Computed values

tetragonal cesium potassium rubidium selenide (Cs₂KRbSe₂) in P4̄m2 was studied in MACE-MPA-0 (machine-learned potential), where its c44 equals 9.35 GPa, its VRH Poisson's ratio equals 0.281, its polycrystalline longitudinal elastic wave velocity vl equals 3.256 km/s, its polycrystalline transverse sound velocity equals 1.796 km/s and its elastic Debye temperature θD equals 164.8 K.
ZrNbFe2 in P4/mmm was studied in PET-OMat-S (machine-learned potential), where its c44 equals 43.65 GPa, its VRH Poisson's ratio equals 0.352, its polycrystalline longitudinal elastic wave velocity vl equals 5.368 km/s, its polycrystalline transverse sound velocity equals 2.568 km/s and its elastic Debye temperature θD equals 346.7 K.
Within GGA-PBEsol, cubic NbVRe₂ intermetallic in Fm3̄m is found to have a c44 of 124.5 GPa, a Drude plasma energy ħω_p averaged over directions of 4.254 eV, an orientation-averaged ρλ product of 17.04 10⁻¹⁶ Ω m², a VRH Poisson's ratio of 0.290, a polycrystalline longitudinal elastic wave velocity vl of 5.758 km/s and a polycrystalline transverse sound velocity of 3.131 km/s.
rhombohedral ordered ZnS₀.₆Te₀.₄ in R3m was studied in PET-OMAD-S (machine-learned potential), where its c44 equals 23.55 GPa, its VRH Poisson's ratio equals 0.308, its polycrystalline longitudinal elastic wave velocity vl equals 4.414 km/s, its polycrystalline transverse sound velocity equals 2.326 km/s and its elastic Debye temperature θD equals 274.0 K.
hexagonal rubidium cadmium zinc antimonide (Rb₂CdZnSb₂) in P6̄m2 was studied in PET-MAD-S 1.6+D3(BJ) (machine-learned potential), where its c44 equals 14.30 GPa, its VRH Poisson's ratio equals 0.216, its polycrystalline longitudinal elastic wave velocity vl equals 3.309 km/s, its polycrystalline transverse sound velocity equals 1.991 km/s and its elastic Debye temperature θD equals 201.7 K.
Cd3ZnSTe3 in R3m was studied in PET-OMat-S+D3(BJ) (machine-learned potential), where its c44 equals 12.30 GPa, its VRH Poisson's ratio equals 0.352, its polycrystalline longitudinal elastic wave velocity vl equals 3.409 km/s, its polycrystalline transverse sound velocity equals 1.629 km/s and its elastic Debye temperature θD equals 174.5 K.
cubic Cs₃TeO₄H in P4̄3m was studied in GGA-PBEsol, where its c44 equals 10.65 GPa, its VRH Poisson's ratio equals 0.288, its polycrystalline longitudinal elastic wave velocity vl equals 2.782 km/s, its polycrystalline transverse sound velocity equals 1.518 km/s and its elastic Debye temperature θD equals 169.4 K.
Within PET-OMAD-S (machine-learned potential), HgZn4S4Se in R3m is found to have a c44 of 18.72 GPa, a VRH Poisson's ratio of 0.337, a polycrystalline longitudinal elastic wave velocity vl of 4.358 km/s, a polycrystalline transverse sound velocity of 2.163 km/s and an elastic Debye temperature θD of 262.4 K.
rhombohedral Cs₃WO₃F₃ in R3 was studied in GGA-PBEsol, where its c44 equals 13.72 GPa, its frequency of the highest optical mode at Γ in the computed cell equals 893.0 cm^-1, its VRH Poisson's ratio equals 0.365, its polycrystalline longitudinal elastic wave velocity vl equals 2.834 km/s, its polycrystalline transverse sound velocity equals 1.307 km/s and its elastic Debye temperature θD equals 158.4 K.
Within SevenNet-0 (machine-learned potential), Mo2IrZn in P4/mmm is found to have a c44 of 75.38 GPa and a VRH Poisson's ratio of 0.413.
tetragonal YB₂C₂ in I4/mcm was studied in PET-OMAD-S (machine-learned potential), where its c44 equals 80.30 GPa, its VRH Poisson's ratio equals 0.224, its polycrystalline longitudinal elastic wave velocity vl equals 8.781 km/s, its polycrystalline transverse sound velocity equals 5.239 km/s and its elastic Debye temperature θD equals 802.2 K. Experimentally, YB2C2 (P4/mbm) has a Debye temperature of 680 K (polycrystal, calorimetric, T^3 term of the heat capacity).
Within PET-MAD-S 1.6 (machine-learned potential), tetragonal LaGeAl₃ in I4mm is found to have a c44 of 22.48 GPa, a VRH Poisson's ratio of 0.359, a polycrystalline longitudinal elastic wave velocity vl of 4.887 km/s, a polycrystalline transverse sound velocity of 2.289 km/s and an elastic Debye temperature θD of 280.2 K.
rhombohedral indium gallium aluminum phosphide (In₃GaAlP₅) in R3m was studied in PET-MAD-S 1.6 (machine-learned potential), where its c44 equals 32.15 GPa, its VRH Poisson's ratio equals 0.279, its empirically predicted hardness HV equals 5.446 GPa, its polycrystalline longitudinal elastic wave velocity vl equals 5.291 km/s, its polycrystalline transverse sound velocity equals 2.929 km/s and its elastic Debye temperature θD equals 338.9 K.
tetragonal rubidium silver niobium oxide (Rb₂AgNbO₄) in I4̄2m was studied in r²SCAN, where its c44 equals -8.10 GPa.
Within GGA-PBEsol, rhombohedral cadmium mercury zinc selenide (Cd₂HgZn₂Se₅) in R3m is found to have a c44 of 15.80 GPa, a VRH Poisson's ratio of 0.350, a polycrystalline longitudinal elastic wave velocity vl of 3.609 km/s, a polycrystalline transverse sound velocity of 1.731 km/s and an elastic Debye temperature θD of 195.9 K.
Within PET-OMat-S (machine-learned potential), trigonal Ti₃WC₂As₂ in P3m1 is found to have a c44 of 152.8 GPa, a VRH Poisson's ratio of 0.246, a polycrystalline longitudinal elastic wave velocity vl of 6.499 km/s, a polycrystalline transverse sound velocity of 3.770 km/s and an elastic Debye temperature θD of 525.2 K.
tetragonal titanium platinum aluminum antimonide (Ti₂Pt₂AlSb) in I4̄2d was studied in PET-OMat-S (machine-learned potential), where its c44 equals 70.50 GPa, its VRH Poisson's ratio equals 0.308, its polycrystalline longitudinal elastic wave velocity vl equals 4.854 km/s, its polycrystalline transverse sound velocity equals 2.555 km/s and its elastic Debye temperature θD equals 318.3 K.
rhombohedral CdZn₃S₂Se₂ in R3m was studied in MACE-MPA-0+D3(BJ) (machine-learned potential), where its c44 equals 17.53 GPa, its VRH Poisson's ratio equals 0.346, its polycrystalline longitudinal elastic wave velocity vl equals 4.329 km/s, its polycrystalline transverse sound velocity equals 2.101 km/s and its elastic Debye temperature θD equals 249.3 K.
tetragonal Ni₂Ag₂Zn intermetallic in I4/mmm was studied in PET-OMat-S (machine-learned potential), where its c44 equals 68.51 GPa, its VRH Poisson's ratio equals 0.344, its polycrystalline longitudinal elastic wave velocity vl equals 4.352 km/s, its polycrystalline transverse sound velocity equals 2.121 km/s and its elastic Debye temperature θD equals 294.4 K.
hexagonal ZrAuCu intermetallic in P6̄m2 was studied in MACE-MPA-0 (machine-learned potential), where its c44 equals 32.78 GPa, its VRH Poisson's ratio equals 0.349, its polycrystalline longitudinal elastic wave velocity vl equals 4.177 km/s, its polycrystalline transverse sound velocity equals 2.010 km/s and its elastic Debye temperature θD equals 259.8 K.
hexagonal CaCdNH in P6₃mc was studied in SevenNet-0 (machine-learned potential), where its c44 equals 12.65 GPa, its VRH Poisson's ratio equals 0.309, its polycrystalline longitudinal elastic wave velocity vl equals 4.323 km/s, its polycrystalline transverse sound velocity equals 2.274 km/s and its elastic Debye temperature θD equals 302.9 K.
Li2GeN2 in I4/mmm was studied in PET-OMat-S (machine-learned potential), where its c44 equals 4.38 GPa and its VRH Poisson's ratio equals 0.351.
Within EAM (force field), rhombohedral Ta₂PtAg₃ intermetallic in R3̄m is found to have a c44 of 42.19 GPa, a VRH Poisson's ratio of 0.370, a polycrystalline longitudinal elastic wave velocity vl of 3.994 km/s, a polycrystalline transverse sound velocity of 1.813 km/s and an elastic Debye temperature θD of 235.2 K.
Pb3CdSTe3 in R3m was studied in PET-OMAD-S (machine-learned potential), where its c44 equals 27.37 GPa, its VRH Poisson's ratio equals 0.318, its polycrystalline longitudinal elastic wave velocity vl equals 2.978 km/s, its polycrystalline transverse sound velocity equals 1.538 km/s and its elastic Debye temperature θD equals 165.5 K.
rhombohedral cadmium manganese tin oxide (CdMn₂SnO₆) in R3 was studied in PET-OMat-S (machine-learned potential), where its c44 equals 43.77 GPa, its VRH Poisson's ratio equals 0.309, its polycrystalline longitudinal elastic wave velocity vl equals 5.754 km/s, its polycrystalline transverse sound velocity equals 3.026 km/s and its elastic Debye temperature θD equals 439.4 K.
rhombohedral Ti₂FeZn₃ intermetallic in R3̄m was studied in GGA-PBEsol (remark: doubtful), where its c44 equals 94.46 GPa, its frequency of the highest optical mode at Γ in the computed cell equals 376.8 cm^-1, its highest spin magnetic moment among all atomic sites equals 1.674 μB, its VRH Poisson's ratio equals 0.243, its polycrystalline longitudinal elastic wave velocity vl equals 5.830 km/s and its polycrystalline transverse sound velocity equals 3.398 km/s.
tetragonal lanthanum copper silver germanide (LaCuAgGe₂) in I4̄m2 was studied in PET-OMat-S (machine-learned potential), where its c44 equals 51.87 GPa, its VRH Poisson's ratio equals 0.273, its polycrystalline longitudinal elastic wave velocity vl equals 4.370 km/s, its polycrystalline transverse sound velocity equals 2.444 km/s and its elastic Debye temperature θD equals 299.1 K.
tetragonal BaScGeF in P4/nmm was studied in SevenNet-0 (machine-learned potential), where its c44 equals 27.71 GPa, its VRH Poisson's ratio equals 0.340, its polycrystalline longitudinal elastic wave velocity vl equals 4.302 km/s, its polycrystalline transverse sound velocity equals 2.119 km/s and its elastic Debye temperature θD equals 241.7 K.
rhombohedral cobalt nickel germanide (CoNiGe₄) in R3̄m was studied in MACE-MPA-0 (machine-learned potential), where its c44 equals 43.80 GPa, its VRH Poisson's ratio equals 0.352, its polycrystalline longitudinal elastic wave velocity vl equals 4.954 km/s, its polycrystalline transverse sound velocity equals 2.370 km/s and its elastic Debye temperature θD equals 318.0 K.
rhombohedral Al₇As₄Sb₃ in R3m was studied in PET-OMat-S+D3(BJ) (machine-learned potential), where its c44 equals 29.37 GPa, its VRH Poisson's ratio equals 0.278, its empirically predicted hardness HV equals 4.953 GPa, its polycrystalline longitudinal elastic wave velocity vl equals 5.171 km/s, its polycrystalline transverse sound velocity equals 2.869 km/s and its elastic Debye temperature θD equals 323.6 K.
Within GGA-PBEsol, SrBaSi in P42/mmc is found to have a c44 of 8.43 GPa, a VRH Poisson's ratio of 0.291, a polycrystalline longitudinal elastic wave velocity vl of 3.379 km/s, a polycrystalline transverse sound velocity of 1.835 km/s and an elastic Debye temperature θD of 180.9 K.
In2SeS in R3m was studied in MACE-MPA-0 (machine-learned potential), where its c44 equals 12.57 GPa, its VRH Poisson's ratio equals 0.302, its polycrystalline longitudinal elastic wave velocity vl equals 2.883 km/s, its polycrystalline transverse sound velocity equals 1.536 km/s and its elastic Debye temperature θD equals 172.2 K.